Simulation summary

With HSE06@PBE, we obtain for a (11-20)-oriented surface of lanthanum lutetium oxide (LaLuO3) (P3m1) (3.8 Å thick layer) a calculated minimum direct band gap of 4.607 eV. Experiment gives LaLuO3 (Pnma) an optical gap of 5.6 eV (at an unstated temperature, on a single crystal).
With SCAN, we obtain for neutral V_Zr in Ni3Sn-type ZrNi3 (Ni-rich case, periodic cell with 24 atoms) (remark: doubtful: it includes the strain energy of another functional's geometry) a ΔE_f of 3.72 eV.
With rSCAN, we obtain for BeZnO2(11-20) surface (P3m1) (4.5 Å thick layer) an E_vac − E_CBM of 3.42 eV.
Calculations on Ti2CN (Pmmn) with PET-MAD-S 1.6 (machine-learned potential) yield a volume per atom of 9.9 Å³/atom.